hybrid DFT (HSE06) predicts that a S-on-Br substitution (next to 1 Mn) in Rb2MnBr4 in No. 139 (1 in 16) has a calculated max. energy gap near EF of 2.463 eV, a calculated electronic gap between occupied and empty levels of 1.207 eV, a M_tot per cell of 1 μ_B and a largest on-site spin moment of 4.627 μ_B. DFT (r2SCAN) gives the (100) surface of Au3Sn2 in Fdd2 (8.6 Å film) a mean nearest-neighbour (NN) spacing of 2.730 angstrom, a film thickness measured between the outermost atomic centers of 6.966 angstrom and a smallest interatomic separation of 2.675 angstrom. DFT (r2SCAN) predicts that Mo substituting for In in zinc-blende InSb in F-43m (1 in 16) has a substitution energy of 3.1 eV. DFT-PBEsol gives ZrTi4Fe5 in No. 123 (remark: without LO-TO splitting) a highest phonon wavenumber at q = 0 (without LO–TO splitting) of 385 cm^-1. DFT-PBEsol gives HfTi3N in No. 38 a ΔHf of -0.8 eV/atom. hybrid DFT (HSE06) gives Si substituting for As in B3As2Sb in I-4m2 (1 in 10) (remark: doubtful: it includes the strain energy of another functional's geometry) a substitution energy of 0.9 eV. r2SCAN+D3(BJ) predicts that the Ag4SnSb(110) surface in No. 123 (7.8 Å film) has a surface energy σ of 0.7 J/m². hybrid DFT (HSE06) gives the Hf2ZrSiC4(11-20) surface in No. 156 (3.5 Å film) an EA of 2.4 eV. hybrid DFT (HSE06) predicts that Sr2MgSn in No. 225 (remark: doubtful: it includes the strain energy of another functional's geometry) has a ΔHf of -0.4 eV/atom. optB86b-vdW gives Y6Ag6Al15Ge in P1 a mean density of states in a window of roughly ±0.4 eV centred on EF of 0.389 states/eV per atom. HSE12s predicts that a two-dimensional crystal of diantimony trisulfide in No. 2 (1 layer) has a calculated direct gap Eg,dir of 3.257 eV and a directionally averaged hole effective mass (harmonic mean) of 1.156 mₑ. Experiment gives bulk Sb2S3 (Pnma) a smallest direct gap of 1.72 eV (single crystal, direct, optical absorption). GAM gives the MgTiIrGa(110) surface in No. 216 (15.3 Å film) (remark: doubtful: it includes the strain energy of another functional's geometry) a surface energy σ of 2.2 J/m². PET-OMAD-S (machine-learned potential) gives the neutral C interstitial in Ta8Mo in No. 139 (27-atom cell, from the pure elements) a formation energy of -1.0 eV. MACE-MPA-0 (machine-learned potential) gives MgHf2Ti3Ni6 in No. 71 a ΔHf of -0.4 eV/atom. BEEF-vdW predicts that a thin film exposing the (10-10) face of Nb2Co3Sn (about 9 Å thick (on the ordered crystal's own axes), with Pt for the outermost Co) has a work function φ of 4.8 eV. DFT-PBEsol predicts that a neutral Al-site vacancy (site 4 of 5) in Ga2Al5PAs6 in No. 8 (28-atom cell, from the pure elements) has a formation energy of 4.1 eV. hybrid DFT (HSE06) predicts that a Ge-on-Ga substitution (site 3 of 4) in Ga2PAs in No. 1 (under +2% of biaxial strain in the (010) plane ({110} on the underlying cubic axes), 1 in 16) has a calculated max. energy gap near EF of 1.273 eV and a calculated electronic gap between occupied and empty levels of 0.000 eV. Experiment gives undoped Ga2PAs (alloy, F-43m) a band gap of 2.0 eV (300 K). HSE03 predicts that a neutral Ga-site vacancy (site 1 of 2) in Ga2Al3N5 in No. 160 (40-atom cell) has a calculated max. energy gap near EF of 1.022 eV, a calculated electronic gap between occupied and empty levels of 0.805 eV, a M_tot per cell of 3 μ_B and a largest on-site spin moment of 0.641 μ_B. In experiments on Ga2Al3N5 (alloy, P63mc), the band gap is 5.0 eV (film, 10 K, band-edge photoluminescence peak). DFT-PBEsol predicts that MgCd3SSe3 in No. 8 has an electron effective mass of 0.11 mₑ. SevenNet-0 (machine-learned potential) gives the Ba2Au2Sn(100) surface in No. 71 (4.8 Å film) a surface energy σ of 0.3 J/m². TM predicts that SnZnTe2 in No. 186 (remark: doubtful: the gap is so narrow that the bands may be inverted) has an electron effective mass of 0.29 mₑ. DFT (r2SCAN) gives CdGePAs in No. 9 a directionally averaged hole effective mass (harmonic mean) of 0.116 mₑ. HSEsol gives LiMnF4 in No. 14 a calculated E_gap of 3.9 eV. SevenNet-l3i5 (machine-learned potential) predicts that BaSr5O6 in No. 12 has a wavenumber of the lowest-lying optical phonon at the Brillouin zone centre (negative if imaginary) of 86.26 cm^-1. DFT (r2SCAN) gives Bi2Fe4SO8 in Pm (middle pair) (remark: not the ground state) a length of lattice vector a of 8.318 angstrom, a unit-cell parameter b of 6.144 angstrom, a c-axis length of 8.484 angstrom and a shortest S···S pair distance d_min of 3.583 angstrom. DFT (LDA) predicts that a Pb-on-Sn substitution in Sr2Pt4Ga3Sn in No. 115 (1 in 4) has a mean density of states in a window of roughly ±0.4 eV centred on EF of 0.482 states/eV per atom. v2-sregTM predicts that neutral antisite Ga on the Sb sublattice in Ni5Ga2Sb in No. 139 (32-atom cell) has a mean density of states in a window of roughly ±0.4 eV centred on EF of 0.566 states/eV per atom. r2SCAN+D3(BJ) predicts that magnesium hafnate in No. 148 (remark: doubtful) has a directionally averaged hole effective mass (harmonic mean) of 2.127 mₑ. DFT-PBEsol gives IrAgPtNiAl4 in Amm2 a mean density of states in a window of roughly ±0.4 eV centred on EF of 0.336 states/eV per atom and a ΔE_mix vs. I4mm IrPt2NiAl4 and I4mm IrAg2NiAl4 of 8.594 meV/atom. DFT-PBEsol gives a neutral As-site vacancy (site 2 of 2) in Y8As4PSe3 in No. 166 (32-atom cell) a mean density of states in a window of roughly ±0.4 eV centred on EF of 0.329 states/eV per atom. DFT-PBEsol predicts that CsRbCd2P2 in No. 12 has a calculated E_gap of 0.3 eV. DFT (r2SCAN) predicts that the neutral Cl self-interstitial in CsPbBiCl6 in No. 149 (27-atom cell) has a maximum host-atom displacement Δr_max of 1.254 angstrom.